Compound	Space group	System	expt.	Functional	Remark	Result
Zr₂NiPd intermetallic	Pmc2₁	-	-	DFT (LDA)	doubtful: it includes the strain energy of another functional's geometry	formation energy from the elements -0.54 eV/atom
Se	R-3m	-	Se (P21/c): volume 29.25 Å³/atom (150 K, diffraction)	rev-vdW-DF2	-	volume per atom 25.5 Å³/atom
C₂₈H₂₄N₂O₄Te₄	P1̄	-	-	HSE06+D3	doubtful	reciprocal of the direction-averaged inverse hole effective mass 2.131 m0
Ge1 Hg2 Te4	I4̄	-1% biaxial strain in the (100) plane	-	MACE-MPA-0 (machine-learned potential)	-	strain energy 0.625 meV/atom; mean in-plane stress (negative in compression) -0.287 GPa